Formula, Symmetry, Case, observed, Method, Remark, Result
wurtzite indium(III) antimonide, "P63mc, #186", -, InSb (F-43m): volume = 33.85 Å³/atom (diffraction), DFT (LDA), -, cell volume per atom 34.0 Å³/atom
alpha-titanium, -, "neutral vacancy, 36-atom cell, from the pure elements", Ti (P63/mmc): vacancy formation energy = 1.27 eV, GFN1-xTB (tight binding), -, formation energy E_f 0.51 eV
skutterudite rhodium triantimonide(110) slab, -, 3.3 Å film, -, DFT-r2SCAN, -, average nearest-neighbor distance ⟨dNN⟩ 2.510 Å; film thickness measured between the outermost atomic centers 1.948 Å; shortest interatomic distance d_min 2.432 Å
hexagonal lithium arsenide (Li3As), "P6/mmm, #191", "neutral Li vacancy (2-fold site), 32-atom cell", -, DFT-PBE, "doubtful: the moment doesn't fit the electron count, so bands are partly filled on this k-mesh", net spin magnetisation per cell 0.651 μ_B; largest on-site spin moment 0.110 μ_B
orthorhombic Cs4PCl, "Pmc21, #26", "neutral Cl vacancy, 24-atom cell", -, DFT-PBE, -, mean radial shift ⟨Δr⟩ of the defect's first neighbours (negative if inward) 0.061 Å; maximum atomic displacement in the host lattice 0.187 Å
B2 nickel monoaluminide(110) slab, "Pm-3m, #221", 12.3 Å film, -, MEAM (force field), -, surface energy per unit area 1.65 J m⁻²
η2-AlCu(100) slab, "C2/m, #12", 6.0 Å film, -, DFT-r2SCAN, doubtful: it includes the strain energy of another functional's geometry, surface energy per unit area 1.53 J m⁻²
1T-titanium diselenide, -, "two-dimensional (2D) nanosheet, 3 layers", -, rSCAN, -, DOS within ~0.2 eV of EF 0.237 states/eV per atom
rhombohedral ordered InTe0.5Se0.5, "R3m, #160", "two-dimensional (2D) nanosheet, 1 layer", -, r²SCAN+D3(BJ), doubtful, VBM depth below vacuum 5.55 eV
gamma-Nb4N3, "I4/mmm, #139", "O dopant on a N site (site 1 of 2), 16.7% O", -, DFT-PBEsol, -, "lattice constant a 4.366 Å; lattice parameter c 8.573 Å; doped-site bond distance d_avg, averaged over the 6 nearest neighbours 2.228 Å; atomic volume change ΔΩ/Ω0 0.264 %"
trigonal ordered W0.5Mo0.5S0.5Te1.5, "P3m1, #156", "neutral Mo-on-S antisite, 24-atom cell, from the pure elements", -, rev-vdW-DF2, -, formation energy E_f 5.07 eV
rhombohedral ScGa2AlO6, "R3, #146", "Mg dopant on a Ga site (site 2 of 2), 1 in 8", -, DFT-PBE, -, "lattice constant a 5.084 Å; lattice parameter c 13.70 Å; doped-site bond distance d_avg, averaged over the 6 nearest neighbours 2.089 Å; atomic volume change ΔΩ/Ω0 0.397 %"
rhombohedral silver hydrogen fluoride (AgHF2), "R-3m, #166", "(10-10) surface plane, 5.6 Å film", -, SevenNet-l3i5 (machine-learned potential), -, surface energy per unit area 0.25 J m⁻²
rhombohedral AlBN2(11-20) slab, "R3m, #160", 8.6 Å film, -, DFT-PBEsol, -, VBM depth below vacuum 5.11 eV
monoclinic In2GeSiO7, "Cm, #8", "neutral O vacancy (site 5 of 5), 33-atom cell", -, DFT-PBEsol, -, calculated largest eigenvalue gap in the neighborhood of the Fermi level 2.160 eV; calculated energy gap between occupied and unoccupied states 2.160 eV
β-TaNO, P21/c, -, -, SevenNet-0 (machine-learned potential), -, ΔEf -1.97 eV atom⁻¹
monoclinic ordered Sn0.25Ge0.75O2, "P2, #3", -, -, DFT (LDA), -, calculated largest eigenvalue gap in the neighborhood of the Fermi level 1.935 eV; calculated energy gap between occupied and unoccupied states 1.935 eV
monoclinic molybdenum diphosphide (MoP2), "C2/m, #12", "(100) surface plane, 7.4 Å film", -, MACE-MPA-0 (machine-learned potential), -, surface energy per unit area 1.50 J m⁻²
cubic boron nitride (BN), "F-43m, #216", "Si dopant on a B site, 1 in 27", -, DFT-PBE, -, "lattice constant a 3.653 Å; doped-site bond distance d_avg, averaged over the 4 nearest neighbours 1.700 Å; atomic volume change ΔΩ/Ω0 2.304 %"
monoclinic ordered Ge0.75Si0.25O2, "C2/m, #12", "Ga dopant on a Si site, 1 in 4", -, PET-OMat-S (machine-learned potential), -, energy of substitution 3.75 eV
trigonal Cd2AsCl(11-20) slab, "P3m1, #156", 6.7 Å film, -, DFT-HSE06, -, VBM depth below vacuum 5.65 eV
monoclinic GeC3Si12, "Pm, #6", -, -, GFN1-xTB (tight binding), -, bulk modulus B 97 GPa
cubic Ag8S3O, "F-43m, #216", -, -, SevenNet-l3i5 (machine-learned potential), -, maximum zone-centre phonon frequency ω_max of the modelled cell 393.9 cm-1
CuGaAl, F-43m, "neutral Cu vacancy, 24-atom cell", -, DFT-PBE, -, DOS within ~0.4 eV of EF 0.310 states/eV per atom
rhombohedral Ga2NAs(11-20) slab, "R3m, #160", 3.6 Å film, -, PET-MAD-S 1.6 (machine-learned potential), -, surface energy per unit area 0.22 J m⁻²
trigonal ordered In0.5Ga0.5S0.25Se0.75, "P3m1, #156", "Zn dopant on an In site (next to 1 Ga and 3 Se), 1 in 8", -, PBE+D3(BJ), -, "lattice constant a 3.869 Å; lattice parameter c 15.75 Å; doped-site bond distance d_avg, averaged over the 4 nearest neighbours 2.450 Å; atomic volume change ΔΩ/Ω0 -2.074 %"
tetragonal Ga2S2Te, "I41md, #109", -, -, HSE06@PBE, -, calculated largest eigenvalue gap in the neighborhood of the Fermi level 2.973 eV; calculated energy gap between occupied and unoccupied states 2.973 eV
trigonal ordered W0.5Mo0.5Te2, "P-3m1, #164", "vanadium dopant on a Mo site, 1 in 6", -, DFT (LDA), "doubtful: the moment doesn't fit the electron count, so bands are partly filled on this k-mesh", calculated largest eigenvalue gap in the neighborhood of the Fermi level 0.530 eV; calculated energy gap between occupied and unoccupied states 0.000 eV
tetragonal LiCu, "P4/mmm, #123", -, -, DFT-r2SCAN, -, c-axis resistivity scaling figure of merit (ρ0λ) 8.898 10⁻¹⁶ Ω m²
orthorhombic ordered Mg0.5Zn0.5O, "Cmmm, #65", -, -, DFT-PBE, -, bulk modulus B 114 GPa
Bi2Sb2SeSTe4, Cm, "sheet, 3 layers", -, optB88-vdW, doubtful, VBM depth below vacuum 6.02 eV
GaAl3As4, P-3m1, "(11-20) surface, 7.5 Å film", -, DFT-PBE, doubtful: it includes the strain energy of another functional's geometry, surface energy per unit area 0.26 J m⁻²